compound  symmetry  case  functional  result  experimental value
Cu$_3$NbTeSe$_3$  R3m  temperature: 300  Boltzmann equation in PET-MAD, on a structure that the potential relaxed and DFT didn't  average phonon thermal conductivity at room temperature from Boltzmann transport with an ML potential 1.86 W/(m K); largest principal value of the lattice thermal conductivity tensor at room temperature (machine learning interatomic potential, phonon BTE) 1.90 W/(m K); smallest eigenvalue of κ$_{lat}$ (ML potential, phonon BTE, T = 300 K) 1.84 W/(m K); κ$_L$,max/κ$_L$,min at room temperature (MLIP, BTE) 1.04; κ$_L$,avg (300 K, isotopically pure, BTE, MLIP) 1.87 W/(m K); average phonon broadening relative to mode frequency at room temperature from the BTE with a machine-learning force field 4.65 %  -
Y$_2$Be$_3$B$_6$O$_{15}$  Cc  -  r2SCAN+rVV10  formation energy per atom -2.98 eV atom⁻¹  -
MgAs2Te4  R-3m  -  HSE06+D3  magnetization M 0.00 μB/atom  -
InS (indium(II) sulfide)  Pnnm  -  r2SCAN  cell volume per atom 27.4 Å³ per atom  volume 23.29 Å³/atom (diffraction)